Simulation summary

In the lab, LiI (P63mc) shows an optical gap of 6.12 eV (film, exciton spectrum). PBE+D2 gives hexagonal LiI a calculated band gap of 4.4 eV.

PBEsol predicts that monoclinic LaTaO4 (C2/m) has an energy of formation of -3.2 eV per atom.

PBEsol predicts that the (110) surface plane of tetragonal Au3CuIn2 (P4mm) (5.0 Å thick layer) has a surface energy of 0.6 J/m².

PBEsol predicts that monoclinic InGa3PAs3 (Pm) has a lattice constant a of 5.705 Å, a lattice constant b of 4.031 Å, a lattice constant c of 8.095 Å, a density of 5.172 g/cm³, a mean distance to the nearest neighbour of 2.432 Å and a β of the conventional cell of 90.08 °.

WC predicts that hexagonal Fe6Sn2GeSi3 (P-6m2) (remark: doubtful: it includes the strain energy of another functional's geometry) has an energy of formation of -0.3 eV per atom.

MACE-MPA-0 (machine-learned potential) predicts that the (11-20) surface plane of trigonal BaSb2O6 (P-31m) (8.1 Å thick layer) has a surface energy of 1.0 J/m².

LDA predicts that monoclinic Cd3ZnTeSSe2 (Cm) has an energy of formation of -0.5 eV per atom.

LDA gives the (110) surface of TiMoSi4 (F222) (8.1 Å film) a density of states within about 0.2 eV of the Fermi level of 0.503 states/eV per atom.

PW91 predicts that a Ge(As) center in CuAu-ordered Ga0.5Al0.5As (P-4m2) (1 of 16 replaced) (remark: doubtful: it includes the strain energy of another functional's geometry) has a substitution energy of 1.4 eV.

PBE+D3(BJ) gives Sb4Se3TeS2 (Pm) a volume of 26 Å³ per atom.

r²SCAN gives the (001) surface plane of monoclinic Ta3Ge5Si (C2) (13.5 Å thick layer) (remark: doubtful: it includes the strain energy of another functional's geometry) a surface energy of 1.8 J/m².

Experimentally, ZrO2 (amorphous) has a mean surface energy of 0.5 J/m² (surface in air, drop solution calorimetry). rigid-ion Morse (force field) predicts that the (010) surface of ZrO2 (Pnma) (4.0 Å film) has a surface energy of 1.0 J/m².

PBE predicts that a Nb(W) center (site 2 of 2) in hexagonal WN (P63/mmc) (1 of 16 replaced) has a lattice constant a of 2.861 Å, a lattice constant c of 11.63 Å, a mean distance from the doped site to its 6 nearest neighbours of 2.258 Å and a change in volume per atom of 0.305 %.

SevenNet-l3i5 (machine-learned potential) predicts that S substituting for F in rutile MgF2 (P42/mnm) (1 in 16) has a substitution energy of 6.9 eV.

HSE06@PBE predicts that the (010) surface plane of monoclinic InGaAlAs3 (Cm) (4.1 Å thick layer) has an electron affinity of 3.4 eV.

PBE+D3(BJ) gives monoclinic LiBiCl4 (C2/m) a lattice constant a of 11.95 Å, a lattice constant b of 3.926 Å, a lattice constant c of 6.638 Å, a density of 3.870 g/cm³, a mean distance to the nearest neighbour of 2.628 Å and a β of the conventional cell of 99.70 °.